Relaxed structures from a DFT study of interstitial B in Bi2Se3 (R-3m)

They can include metastable forms and reference structures, such as a clean host or a free molecule. Learned potentials proposed many of the starting structures, and made any amorphous part.

A periodic cell (BBi20Se30, charge +3), relaxed in r2SCAN+rVV10:
51
Lattice="-10.3616 3.5894 0 -4.1447 -4.7858 -9.76 -6.217 -5.9823 9.76" pbc="T T T"
Bi -12.433 -2.533 -7.927
Bi -8.304 -2.425 -7.838
Se -14.465 -3.576 -6.272
Se -10.369 -3.611 -6.292
Se -6.192 -3.539 -6.284
Se -12.452 0.378 -6.129
Se -16.609 -4.81 -3.535
Se -12.451 -4.785 -3.515
Se -8.283 -4.79 -3.54
Se -14.526 -1.246 -3.504
Se -10.341 -1.213 -3.505
Se -6.252 -1.224 -3.496
Bi -14.535 -5.974 -2.004
Bi -6.276 -5.999 -2.011
Bi -12.431 -2.398 -1.985
Bi -8.308 -2.448 -1.979
Bi -10.224 1.181 -1.966
Bi -18.664 -5.962 -1.946
Bi -10.384 -5.971 -1.945
Bi -4.269 -2.452 -1.928
Se -8.292 -7.178 -0.053
Se -16.595 -7.191 -0.013
Se -12.44 -7.176 -0.041
Se -10.369 -3.579 0.034
Se -6.18 -3.61 -0.037
Se -4.126 -0.025 -0.03
Se -10.364 3.58 -0.005
Se -14.434 -3.611 0.099
Se -12.497 -0.048 0.101
Se -8.302 0.07 0.051
Bi -10.407 -8.407 1.803
Bi -16.586 -4.834 1.829
Bi -8.294 -4.735 1.84
Bi -12.578 -4.706 1.859
Bi -14.355 -1.066 1.868
Bi -10.328 -1.233 2.003
Bi -6.143 -1.218 1.964
Bi -2.025 -1.148 1.958
Se -14.553 -5.973 3.432
Se -12.45 -2.395 3.491
Se -8.245 -2.416 3.49
Se -4.094 -2.362 3.511
Se -10.005 -6.161 3.619
Se -6.552 -6.185 3.632
B -8.28 -7.171 4.217
Se -10.367 -3.575 6.228
Se -8.284 -7.189 6.306
Se -14.491 -3.632 6.258
Se -6.222 -3.555 6.257
Bi -12.365 -4.789 7.824
Bi -8.294 -4.657 7.831

A periodic cell (BBi20Se30, charge +1), relaxed in r2SCAN+rVV10:
51
Lattice="-10.3616 3.5894 0 -4.1447 -4.7858 -9.76 -6.217 -5.9823 9.76" pbc="T T T"
Bi -12.403 -2.408 -7.912
Bi -8.283 -2.439 -7.906
Se -10.37 -3.622 -6.371
Se -14.498 -3.573 -6.347
Se -6.586 -3.798 -6.197
Se -12.054 -0.231 -6.207
Se -16.494 -4.865 -3.519
Se -8.304 -4.868 -3.506
Se -12.433 -4.795 -3.535
Se -14.555 -1.272 -3.508
Se -10.306 -1.185 -3.481
Se -6.187 -1.203 -3.53
Bi -18.637 -6.024 -2.02
Bi -14.474 -5.982 -1.978
Bi -10.36 -5.999 -2.017
Bi -6.197 -5.999 -1.995
Bi -10.34 1.157 -2.021
Bi -12.414 -2.421 -1.923
Bi -8.24 -2.409 -1.95
Bi -4.145 -2.404 -1.949
Se -16.59 -7.186 -0.079
Se -14.476 -3.586 -0.07
Se -10.333 -3.59 -0.1
Se -6.186 -3.625 -0.095
Se -12.418 -0.019 -0.061
Se -8.258 -0.038 -0.086
Se -4.128 -0.014 -0.1
Se -10.351 -10.36 0.181
Se -12.077 -7.414 0.188
Se -8.635 -7.393 0.184
B -10.349 -8.382 0.835
Bi -16.532 -4.836 1.877
Bi -12.377 -4.76 1.856
Bi -8.264 -4.775 1.875
Bi -14.497 -1.23 1.862
Bi -10.341 -1.187 1.862
Bi -6.189 -1.223 1.858
Bi -2.099 -1.221 1.887
Bi -10.348 -8.386 3.29
Se -14.43 -5.985 3.391
Se -6.215 -5.998 3.423
Se -12.427 -2.38 3.407
Se -8.248 -2.376 3.406
Se -4.126 -2.444 3.422
Se -10.321 -5.571 3.55
Se -8.269 -7.223 6.218
Se -14.508 -3.611 6.206
Se -6.198 -3.615 6.183
Se -10.332 -3.548 6.256
Bi -8.273 -4.798 7.721
Bi -12.414 -4.79 7.786

A periodic cell (BBi20Se30, charge -1), relaxed in r2SCAN+rVV10:
51
Lattice="-10.3616 3.5894 0 -4.1447 -4.7858 -9.76 -6.217 -5.9823 9.76" pbc="T T T"
Bi -12.462 -2.431 -7.843
Bi -8.365 -2.373 -7.838
Se -14.521 -3.614 -6.304
Se -10.41 -3.617 -6.281
Se -6.287 -3.579 -6.3
Se -12.55 -0.045 -6.255
Se -16.649 -4.831 -3.516
Se -12.515 -4.831 -3.507
Se -8.389 -4.838 -3.493
Se -6.274 -1.319 -3.523
Se -14.651 -1.204 -3.524
Se -10.387 -1.24 -3.514
Bi -14.586 -6.015 -1.965
Bi -6.288 -6.006 -1.969
Bi -12.477 -2.421 -1.968
Bi -4.212 -2.433 -1.979
Bi -10.363 1.166 -1.963
Bi -18.697 -6.007 -1.908
Bi -10.453 -5.957 -1.887
Bi -8.334 -2.431 -1.949
Se -16.628 -7.346 -0.136
Se -8.393 -7.248 -0.072
Se -10.558 -3.514 -0.099
Se -12.521 -7.194 0.01
Se -14.601 -3.598 -0.01
Se -6.228 -3.65 0.005
Se -8.276 -0.051 -0.031
Se -12.409 -0.018 -0.007
Se -4.155 -0.04 0.026
Bi -14.38 -1.137 1.778
Bi -10.432 -8.398 1.914
Bi -8.409 -4.885 1.93
Bi -16.742 -4.831 1.917
Bi -12.512 -4.791 1.905
Bi -10.304 -1.269 1.938
Bi -6.222 -1.251 1.917
Bi -2.06 -1.164 1.888
B -6.742 -6.279 2.949
Se -12.378 -2.381 3.434
Se -4.076 -2.364 3.409
Se -10.457 -6.019 3.493
Se -14.575 -5.941 3.477
Se -8.246 -2.479 3.5
Se -15.824 -1.969 4.099
Se -10.391 -3.626 6.25
Se -8.297 -7.199 6.251
Se -14.487 -3.709 6.298
Se -6.302 -3.542 6.367
Bi -8.359 -4.797 7.848
Bi -12.449 -4.843 7.859
Se -16.583 -2.409 9.723

A periodic cell (BBi20Se30, charge -1, atomic moments summing to 1.3 μB), relaxed in r2SCAN+rVV10 with forces of up to 0.14 eV/Å left:
51
Lattice="-10.3616 3.5894 0 -4.1447 -4.7858 -9.76 -6.217 -5.9823 9.76" pbc="T T T"
Bi -12.484 -2.436 -7.845
Bi -8.365 -2.383 -7.839
Se -14.528 -3.619 -6.293
Se -10.422 -3.605 -6.287
Se -6.3 -3.597 -6.292
Se -12.552 -0.062 -6.286
Se -16.645 -4.816 -3.507
Se -12.501 -4.817 -3.511
Se -8.374 -4.843 -3.49
Se -6.27 -1.283 -3.517
Se -14.635 -1.224 -3.52
Se -10.413 -1.224 -3.509
Bi -14.572 -6.012 -1.965
Bi -12.493 -2.433 -1.954
Bi -8.339 -2.425 -1.956
Bi -4.217 -2.436 -1.976
Bi -10.382 1.158 -1.957
Bi -18.693 -6.011 -1.911
Bi -6.283 -6.006 -1.941
Bi -10.444 -5.945 -1.89
Se -16.628 -7.296 -0.098
Se -8.403 -7.246 -0.059
Se -10.498 -3.531 -0.081
Se -12.518 -7.204 -0.001
Se -14.575 -3.611 -0.025
Se -6.247 -3.619 -0.01
Se -12.436 -0.029 -0.001
Se -8.292 -0.046 -0.039
Se -4.148 -0.037 0.022
Bi -14.413 -1.151 1.803
Bi -10.446 -8.412 1.925
Bi -8.363 -4.912 1.91
Bi -16.739 -4.786 1.91
Bi -12.506 -4.806 1.9
Bi -10.307 -1.264 1.924
Bi -6.237 -1.229 1.909
Bi -2.07 -1.185 1.895
B -6.67 -6.24 2.92
Se -14.59 -5.934 3.449
Se -12.376 -2.399 3.423
Se -4.106 -2.354 3.409
Se -10.477 -6.037 3.458
Se -8.252 -2.477 3.474
Se -15.82 -1.971 4.146
Se -8.305 -7.208 6.26
Se -14.474 -3.718 6.335
Se -10.393 -3.633 6.251
Se -6.292 -3.537 6.362
Bi -8.354 -4.812 7.836
Bi -12.425 -4.851 7.865
Se -6.235 -6 9.718

A periodic cell (BBi20Se30, charge -3), relaxed in r2SCAN+rVV10:
51
Lattice="-10.3616 3.5894 0 -4.1447 -4.7858 -9.76 -6.217 -5.9823 9.76" pbc="T T T"
Bi -12.518 -2.243 -8.015
Bi -8.239 -2.492 -7.791
Se -6.061 -3.711 -6.379
Se -14.573 -3.508 -6.417
Se -10.095 -3.717 -6.233
Se -12.251 0.001 -6.239
Se -10.363 -1.452 -3.625
Se -12.348 -4.886 -3.497
Se -8.241 -4.867 -3.484
Se -16.428 -4.695 -3.541
Se -14.434 -1.175 -3.539
Se -6.275 -1.208 -3.521
Bi -10.518 1.053 -2.147
Bi -6.148 -6.023 -1.975
Bi -14.559 -5.945 -1.993
Bi -12.445 -2.468 -1.975
Bi -8.313 -2.456 -1.978
Bi -10.353 -6.044 -1.881
Bi -4.217 -2.413 -1.948
Bi -18.74 -6.034 -1.494
Se -0.892 -0.492 -0.296
Se -8.454 0.037 -0.084
Se -4.336 0.012 -0.052
Se -12.33 -7.275 -0.033
Se -16.4 -7.206 0.037
Se -14.475 -3.616 -0.038
Se -10.352 -3.596 -0.009
Se -6.258 -3.564 -0.04
Se -12.585 -0.136 -0.048
Se -8.139 -7.032 0.061
B -20.009 -6.777 0.369
Bi -10.181 -8.558 1.79
Bi -12.375 -4.821 1.948
Bi -14.642 -1.243 1.877
Bi -10.439 -1.164 1.865
Bi -6.304 -1.15 1.924
Bi -16.501 -4.806 1.97
Bi -8.35 -4.748 2.017
Bi -2.305 -1.332 2.047
Se -12.53 -2.348 3.414
Se -14.42 -5.998 3.51
Se -6.268 -6.028 3.528
Se -8.405 -2.254 3.484
Se -10.367 -5.719 3.573
Se -4.462 -2.559 3.558
Se -8.467 -7.207 6.138
Se -10.666 -3.472 6.179
Se -14.689 -3.507 6.417
Se -6.221 -3.716 6.451
Bi -8.499 -4.734 7.678
Bi -12.553 -4.774 7.821

A periodic cell (BBi20Se30, charge -3, atomic moments summing to 1.3 μB), relaxed in r2SCAN+rVV10 with forces of up to 0.10 eV/Å left:
51
Lattice="-10.3616 3.5894 0 -4.1447 -4.7858 -9.76 -6.217 -5.9823 9.76" pbc="T T T"
Bi -12.61 -2.24 -7.981
Bi -8.304 -2.338 -7.85
Se -6.205 -3.699 -6.375
Se -14.553 -3.57 -6.369
Se -10.425 -3.512 -6.397
Se -10.224 -1.331 -3.709
Se -14.571 -1.158 -3.552
Se -16.589 -4.857 -3.51
Se -12.375 -4.887 -3.533
Se -8.272 -4.905 -3.538
Se -6.192 -1.227 -3.535
Bi -12.408 -2.398 -2.128
Bi -8.281 -2.431 -2.053
Bi -6.207 -6.066 -1.956
Bi -10.274 1.033 -1.996
Bi -18.639 -6.017 -1.916
Bi -14.469 -5.996 -1.944
Bi -10.292 -5.966 -1.879
Bi -4.347 -2.5 -1.827
Se -14.316 -3.562 -0.251
Se -10.461 3.371 -0.262
Se -8.311 -0.076 -0.195
Se -12.381 -0.049 -0.201
Se -10.358 -3.528 -0.097
Se -8.234 -7.234 0.016
Se -16.575 -7.146 -0.042
Se -12.398 -7.127 0.03
Se -6.295 -3.679 -0.019
Se -4.184 0.025 -0.001
Bi -14.549 -1.435 1.764
Bi -10.394 -1.149 1.827
Bi -12.323 -4.778 1.901
Bi -8.461 -4.801 1.943
Bi -2.19 -1.29 1.878
Bi -6.253 -1.158 1.907
Bi -9.995 -8.932 2.07
Bi -16.271 -4.223 2.121
Se -4.256 -2.485 3.363
Se -12.414 -2.372 3.373
Se -8.364 -2.361 3.394
Se -14.375 -5.88 3.452
Se -10.075 -6.18 3.774
Se -6.742 -5.949 3.984
Se -18.499 -5.375 4.034
B -8.391 -7.029 4.587
Se -14.441 -3.586 6.215
Se -10.357 -3.575 6.249
Se -6.239 -3.543 6.338
Se -8.415 -7.07 6.604
Bi -12.442 -4.739 7.824
Bi -8.31 -4.576 7.952

A periodic cell (BBi20Se30, charge -2, atomic moments summing to 0.7 μB), relaxed in r2SCAN+rVV10 with forces of up to 0.25 eV/Å left:
51
Lattice="-10.3616 3.5894 0 -4.1447 -4.7858 -9.76 -6.217 -5.9823 9.76" pbc="T T T"
Bi -8.26 -2.452 -7.852
Bi -12.386 -2.4 -7.853
Se -10.357 -3.668 -6.324
Se -14.45 -3.58 -6.309
Se -6.16 -3.537 -6.296
Se -12.364 -0.003 -6.305
Se -16.518 -4.814 -3.511
Se -12.382 -4.826 -3.505
Se -8.281 -4.833 -3.49
Se -10.303 -1.292 -3.524
Se -14.496 -1.229 -3.54
Se -6.276 -1.318 -3.373
Bi -18.583 -6.017 -1.976
Bi -12.367 -2.408 -1.955
Bi -10.325 1.199 -2.012
Bi -10.323 -6.027 -1.934
Bi -6.144 -6.013 -1.946
Bi -14.425 -5.931 -1.879
Bi -8.322 -2.482 -1.88
Bi -4.122 -2.466 -1.93
Se -8.241 -7.243 -0.085
Se -6.072 -3.599 -0.087
Se -10.302 3.493 -0.114
Se -12.449 -7.253 -0.042
Se -16.55 -7.204 -0.031
Se -10.392 -3.596 -0.028
Se -14.444 -3.542 -0.005
Se -4.084 -0.065 -0.033
Se -12.341 0.005 -0.048
Se -8.219 -0.001 -0.039
Bi -10.259 -8.274 1.906
Bi -8.258 -4.953 1.938
Bi -12.226 -4.916 1.933
Bi -16.491 -4.835 1.927
Bi -6.193 -1.29 1.895
Bi -14.414 -1.236 1.898
Bi -10.302 -1.212 1.891
Bi -2.004 -1.167 1.901
B -10.168 -6.056 2.801
Se -14.56 -6.108 3.435
Se -4.07 -2.366 3.445
Se -12.31 -2.323 3.423
Se -6.086 -6.034 3.478
Se -8.269 -2.483 3.453
Se -11.064 -5.624 4.431
Se -8.223 -7.194 6.206
Se -14.389 -3.645 6.223
Se -6.162 -3.615 6.242
Se -10.284 -3.488 6.379
Bi -8.222 -4.833 7.805
Bi -12.395 -4.815 7.879

A periodic cell (BBi20Se30, atomic moments summing to 0.7 μB), relaxed in r2SCAN+rVV10 with forces of up to 0.22 eV/Å left:
51
Lattice="-10.3616 3.5894 0 -4.1447 -4.7858 -9.76 -6.217 -5.9823 9.76" pbc="T T T"
Bi -12.468 -2.443 -7.847
Bi -8.359 -2.392 -7.835
Se -14.521 -3.612 -6.287
Se -10.409 -3.621 -6.282
Se -6.275 -3.579 -6.284
Se -12.517 -0.044 -6.276
Se -16.649 -4.832 -3.511
Se -12.506 -4.822 -3.512
Se -8.372 -4.834 -3.511
Se -6.27 -1.28 -3.524
Se -14.614 -1.217 -3.532
Se -10.402 -1.237 -3.514
Bi -14.578 -6.016 -1.964
Bi -6.284 -6.004 -1.973
Bi -12.49 -2.428 -1.972
Bi -8.338 -2.43 -1.963
Bi -4.212 -2.433 -1.987
Bi -10.368 1.167 -1.971
Bi -18.689 -6.006 -1.904
Bi -10.446 -5.939 -1.896
Se -16.627 -7.309 -0.096
Se -8.378 -7.233 -0.065
Se -10.51 -3.531 -0.073
Se -12.505 -7.195 0
Se -14.589 -3.598 -0.014
Se -6.244 -3.64 -0.011
Se -12.433 -0.016 -0.005
Se -8.3 -0.048 -0.03
Se -4.154 -0.045 0.02
Se -0.022 -0.024 -0.031
Bi -14.369 -1.121 1.751
Bi -10.434 -8.406 1.912
Bi -8.408 -4.886 1.901
Bi -16.734 -4.838 1.894
Bi -12.516 -4.791 1.895
Bi -10.313 -1.252 1.934
Bi -6.237 -1.242 1.916
Bi -2.064 -1.173 1.915
B -6.737 -6.283 2.98
Se -12.404 -2.379 3.427
Se -4.107 -2.373 3.423
Se -10.449 -6.013 3.473
Se -14.585 -5.946 3.461
Se -8.272 -2.482 3.486
Se -15.872 -2 4.153
Se -8.309 -7.208 6.248
Se -14.476 -3.711 6.328
Se -10.402 -3.628 6.255
Se -6.293 -3.532 6.368
Bi -8.355 -4.809 7.841
Bi -12.422 -4.857 7.87

A periodic cell (BBi20Se30, charge +2, atomic moments summing to 0.7 μB), relaxed in r2SCAN+rVV10 with forces of up to 0.13 eV/Å left:
51
Lattice="-10.3616 3.5894 0 -4.1447 -4.7858 -9.76 -6.217 -5.9823 9.76" pbc="T T T"
Bi -8.396 -2.251 -7.863
Bi -12.439 -2.388 -7.83
Se -6.159 -3.597 -6.366
Se -10.345 -3.52 -6.281
Se -12.395 0.069 -6.307
Se -14.46 -3.606 -6.247
B -5.528 -3.268 -4.528
Se -6.014 -1.538 -3.754
Se -4.347 -4.576 -3.662
Se -16.586 -4.757 -3.507
Se -12.393 -4.754 -3.514
Se -8.316 -4.808 -3.483
Se -10.3 -1.205 -3.469
Bi -18.668 -5.961 -2.005
Bi -10.382 -6.033 -1.954
Bi -14.482 -5.917 -1.969
Bi -6.27 -5.983 -1.91
Bi -12.263 -2.467 -1.883
Bi -8.254 -2.417 -1.929
Bi -10.282 1.22 -1.926
Bi -4.016 -2.309 -1.767
Se -10.356 -3.516 -0.142
Se -10.357 -10.748 0.007
Se -16.547 -7.207 -0.034
Se -12.43 -7.158 -0.011
Se -8.257 -7.131 -0.028
Se -14.47 -3.552 -0.035
Se -6.173 -3.562 0.005
Se -12.393 0.003 0.009
Se -8.259 0 0.034
Se -4.103 0.021 0.026
Bi -10.227 -8.277 1.818
Bi -12.419 -4.765 1.92
Bi -2.011 -1.365 1.889
Bi -14.461 -1.197 1.942
Bi -6.164 -1.166 1.937
Bi -16.54 -4.743 1.951
Bi -8.206 -4.736 1.981
Bi -10.28 -1.203 1.998
Se -10.313 -5.93 3.448
Se -14.474 -5.918 3.506
Se -6.207 -5.942 3.503
Se -12.402 -2.396 3.497
Se -8.236 -2.354 3.527
Se -4.107 -2.396 3.489
Se -6.214 -3.601 6.234
Se -8.24 -7.178 6.311
Se -14.456 -3.587 6.258
Se -10.374 -3.574 6.297
Bi -8.28 -4.767 7.836
Bi -12.416 -4.649 7.913

A periodic cell (BBi20Se30, charge +3), relaxed in r2SCAN+rVV10 with forces of up to 0.11 eV/Å left:
51
Lattice="-10.3616 3.5894 0 -4.1447 -4.7858 -9.76 -6.217 -5.9823 9.76" pbc="T T T"
Bi -8.278 -2.439 -7.862
Bi -12.385 -2.311 -7.834
Se -10.347 -3.552 -6.287
Se -6.191 -3.56 -6.298
Se -14.483 -3.509 -6.299
Se -12.388 0.068 -6.308
Se -12.453 -4.782 -3.567
Se -8.307 -4.75 -3.556
Se -14.51 -1.196 -3.59
Se -10.394 -1.198 -3.558
Se -6.219 -1.158 -3.552
Se -16.588 -4.738 -3.532
Bi -12.505 -2.373 -2.07
Bi -14.511 -5.917 -1.988
Bi -10.38 -5.935 -2.001
Bi -6.236 -5.937 -1.997
Bi -8.319 -2.353 -2.042
Bi -4.184 -2.385 -2.021
Bi -10.532 1.197 -1.994
Bi -18.654 -5.796 -1.906
Se -8.278 -7.152 -0.058
Se -14.505 -3.565 -0.074
Se -12.399 0.043 -0.114
Se -4.166 0.005 -0.11
Se -16.579 -7.125 -0.005
Se -12.432 -7.141 -0.025
Se -6.23 -3.56 -0.032
Se -8.369 0.017 0.035
Se -10.324 -3.576 0.058
Bi -14.52 -1.06 1.712
Bi -16.538 -4.861 1.823
Bi -12.516 -4.89 1.843
Bi -8.473 -4.627 1.802
Bi -10.214 -0.993 1.797
Bi -10.341 -8.36 1.89
Bi -6.181 -1.15 1.919
Bi -2.007 -1.138 1.924
Se -14.523 -6.048 3.434
Se -10.401 -5.937 3.404
Se -4.115 -2.36 3.411
Se -8.316 -2.317 3.419
Se -12.754 -2.469 3.607
Se -16.219 -2.402 3.6
B -14.488 -2.885 4.413
Se -8.335 -7.146 6.195
Se -10.33 -3.593 6.231
Se -6.211 -3.533 6.221
Se -14.493 -3.564 6.26
Bi -12.225 -4.8 7.797
Bi -8.224 -4.765 7.792
Se -16.558 -2.38 9.689

A periodic cell (BBi20Se30, charge +3), relaxed in r2SCAN+rVV10:
51
Lattice="-10.3616 3.5894 0 -4.1447 -4.7858 -9.76 -6.217 -5.9823 9.76" pbc="T T T"
Se -4.165 -4.782 -9.724
Bi -12.442 -2.411 -7.793
Bi -8.293 -2.41 -7.791
Se -12.447 -0.017 -6.269
Se -14.531 -3.557 -6.2
Se -10.364 -3.591 -6.238
Se -6.219 -3.559 -6.224
Se -16.648 -4.825 -3.486
Se -12.486 -4.78 -3.496
Se -8.33 -4.784 -3.505
Se -14.56 -1.244 -3.502
Se -6.21 -1.246 -3.451
Se -10.421 -1.198 -3.444
Bi -6.293 -6.034 -1.961
Bi -12.529 -2.413 -1.961
Bi -8.353 -2.398 -1.954
Bi -14.551 -5.967 -1.921
Bi -18.715 -5.87 -1.856
Bi -10.4 -5.901 -1.933
Bi -4.318 -2.565 -1.825
Bi -10.377 1.093 -1.738
Se -6.167 -3.578 -0.066
Se -4.205 0.012 -0.086
Se -16.617 -7.181 0.022
Se -12.461 -7.189 -0.008
Se -8.312 -7.205 -0.027
Se -14.551 -3.574 0.033
Se -8.296 0 0.004
Se -10.36 -3.563 0.08
Se -12.492 -0.015 0.088
Bi -16.595 -4.936 1.872
Bi -12.524 -4.773 1.931
Bi -8.521 -4.736 1.926
Bi -10.381 -8.404 1.953
Bi -14.364 -1.172 1.962
Bi -10.35 -1.169 1.991
Bi -6.215 -1.204 2.011
Bi -2.026 -1.181 2.037
Se -14.531 -6.008 3.502
Se -6.253 -5.985 3.473
Se -10.419 -5.945 3.493
Se -12.413 -2.396 3.538
Se -8.316 -2.403 3.518
Se -4.131 -2.365 3.521
B -16.612 -3.087 5.314
Se -7.987 -7.076 6.121
Se -14.889 -3.555 6.136
Se -10.351 -3.605 6.323
Se -6.224 -3.485 6.293
Bi -12.271 -4.915 7.932
Bi -8.23 -4.647 7.882

A periodic cell (BBi38Se57, charge +2, atomic moments summing to 0.7 μB), relaxed in r2SCAN+rVV10:
96
Lattice="-4.1447 9.5717 -9.76 -14.5063 3.5894 0 -4.1447 11.9646 9.76" pbc="T T T"
Se -4.145 9.572 -9.755
Bi -6.228 8.396 -7.814
Bi -16.605 11.922 -7.847
Bi -12.412 11.893 -7.838
Bi -8.294 11.982 -7.802
Se -4.153 7.165 -6.278
Se -14.509 10.744 -6.3
Se -10.35 10.747 -6.273
Se -6.206 10.775 -6.278
Se -16.578 14.312 -6.309
Se -12.441 14.268 -6.297
Se -8.295 14.356 -6.256
Se -12.649 16.927 -3.649
Se -10.368 5.993 -3.458
Se -6.215 5.969 -3.472
Se -8.293 9.529 -3.488
Se -4.154 9.524 -3.492
Se -16.572 9.56 -3.458
Se -12.433 9.565 -3.46
Se -14.534 13.151 -3.454
Se -10.359 13.158 -3.47
Se -6.225 13.151 -3.511
Se -16.645 16.704 -3.457
Se -8.277 16.747 -3.472
Bi -8.295 11.914 -1.985
Bi -16.617 11.955 -1.959
Bi -18.688 15.532 -1.968
Bi -6.179 15.571 -1.984
Bi -12.43 4.802 -1.92
Bi -8.285 4.806 -1.935
Bi -4.121 4.795 -1.901
Bi -6.232 8.331 -1.926
Bi -14.482 8.369 -1.912
Bi -10.369 8.378 -1.907
Bi -12.424 11.971 -1.93
Bi -14.615 15.502 -1.858
Bi -16.625 19.067 -1.861
Bi -8.241 19.165 -1.928
Bi -10.199 15.492 -1.829
Bi -12.347 19.209 -1.771
Se -8.348 14.392 -0.107
Se -18.624 17.945 -0.076
Se -10.358 3.56 0.011
Se -6.215 3.59 0.011
Se -2.072 3.598 0.019
Se -12.418 7.185 0.025
Se -8.291 7.183 0.019
Se -4.159 7.196 0.027
Se -14.487 10.772 0.048
Se -10.367 10.782 -0.005
Se -6.236 10.777 0.003
Se -16.577 14.383 -0.046
Se -12.445 14.373 -0.017
Se -14.507 17.945 -0.009
Se -10.355 17.935 -0.01
Se -20.709 21.515 -0.021
Se -16.57 21.497 -0.027
Se -12.431 21.55 0.004
Bi -8.172 9.628 1.811
Bi -10.351 5.768 1.852
Bi -6.246 5.909 1.905
Bi -14.508 5.979 1.912
Bi -4.16 9.538 1.945
Bi -16.632 9.563 1.937
Bi -12.583 9.654 1.851
Bi -14.538 13.202 1.932
Bi -10.405 13.163 1.909
Bi -16.567 16.784 1.941
Bi -12.436 16.756 1.928
Bi -14.506 20.333 1.93
Bi -18.639 20.365 1.896
Bi -6.188 13.16 1.98
Bi -8.288 16.765 1.951
Se -10.319 8.311 3.402
Se -6.203 8.415 3.439
Se -8.272 12.006 3.434
Se -14.524 8.394 3.452
Se -16.591 11.976 3.476
Se -12.463 12.004 3.46
Se -18.667 15.602 3.473
Se -14.517 15.582 3.477
Se -10.364 15.559 3.459
Se -6.213 15.567 3.453
Se -12.429 19.145 3.473
Se -16.577 19.156 3.47
B -9.737 8.616 5.249
Se -10.266 10.32 6.046
Se -14.475 10.769 6.26
Se -6.207 10.777 6.331
Se -16.561 14.37 6.287
Se -12.428 14.384 6.285
Se -8.281 14.395 6.304
Se -18.642 17.962 6.295
Bi -14.476 13.132 7.802
Bi -10.346 13.25 7.804
Bi -6.199 13.181 7.844

A periodic cell (BBi38Se57, charge +3), relaxed in r2SCAN+rVV10:
96
Lattice="-4.1447 9.5717 -9.76 -14.5063 3.5894 0 -4.1447 11.9646 9.76" pbc="T T T"
Bi -12.474 11.941 -7.817
Bi -8.248 11.934 -7.809
Bi -16.583 11.983 -7.84
Se -4.138 7.191 -6.285
Se -14.526 10.77 -6.264
Se -10.348 10.798 -6.26
Se -6.188 10.763 -6.272
Se -12.437 14.34 -6.298
Se -8.294 14.329 -6.296
Se -16.577 14.361 -6.281
Se -10.359 6.005 -3.522
Se -6.221 6.001 -3.54
Se -16.57 9.599 -3.519
Se -12.418 9.597 -3.526
Se -8.29 9.583 -3.531
Se -4.131 9.573 -3.522
Se -6.208 13.148 -3.534
Se -14.508 13.165 -3.52
Se -10.372 13.175 -3.516
Se -12.457 16.742 -3.506
Se -8.261 16.73 -3.511
Se -16.56 16.755 -3.521
Bi -8.302 4.808 -1.994
Bi -4.144 4.84 -2.001
Bi -10.357 8.385 -1.971
Bi -6.221 8.394 -1.988
Bi -16.579 11.961 -1.952
Bi -12.43 11.961 -1.975
Bi -8.293 11.967 -1.985
Bi -18.676 15.534 -1.967
Bi -14.559 15.548 -2.019
Bi -6.198 15.528 -1.975
Bi -10.332 15.57 -1.967
Bi -12.453 19.121 -1.963
Bi -16.622 19.173 -1.956
Bi -12.427 4.804 -1.942
Bi -14.477 8.423 -1.943
Bi -8.131 19.087 -1.89
Se -6.213 10.781 -0.053
Se -10.351 3.593 -0.029
Se -2.068 3.602 -0.047
Se -12.428 7.192 -0.024
Se -8.277 7.189 -0.007
Se -4.153 7.191 -0.001
Se -14.514 10.799 0.003
Se -10.367 10.794 -0.006
Se -16.579 14.382 0.019
Se -8.301 14.36 -0.015
Se -18.637 17.94 0.003
Se -10.386 17.964 -0.041
Se -20.718 21.541 -0.047
Se -16.556 21.542 -0.02
Se -12.431 21.531 -0.038
Se -6.215 3.671 0.063
Se -12.372 14.34 0.086
Se -14.542 17.922 0.054
Bi -6.224 5.816 1.827
Bi -8.365 9.539 1.802
Bi -4.124 9.55 1.795
Bi -10.51 13.238 1.825
Bi -6.229 13.227 1.804
Bi -16.42 16.841 1.841
Bi -14.488 5.98 1.919
Bi -10.375 5.977 1.91
Bi -16.57 9.589 1.95
Bi -12.466 9.576 1.919
Bi -8.289 16.773 1.92
Bi -18.618 20.344 1.946
Bi -14.459 20.417 1.944
Bi -10.334 20.352 1.91
Bi -14.542 13.161 1.958
Bi -12.379 16.814 1.987
Se -10.365 8.383 3.447
Se -6.219 15.565 3.447
Se -14.507 8.367 3.486
Se -16.617 11.958 3.479
Se -12.449 11.987 3.476
Se -14.494 15.602 3.481
Se -10.35 15.564 3.486
Se -16.549 19.17 3.467
Se -12.404 19.199 3.505
Se -6.237 8.761 3.612
Se -7.971 11.783 3.613
Se -4.502 11.775 3.624
B -6.243 10.77 4.2
Se -14.496 10.765 6.24
Se -12.407 14.374 6.243
Se -10.381 10.783 6.252
Se -6.201 10.784 6.295
Se -16.543 14.357 6.253
Se -8.285 14.399 6.258
Se -18.641 18.003 6.256
Bi -10.342 13.133 7.786
Bi -14.459 13.188 7.811
Bi -6.189 13.339 7.871
Se -18.645 15.554 9.715
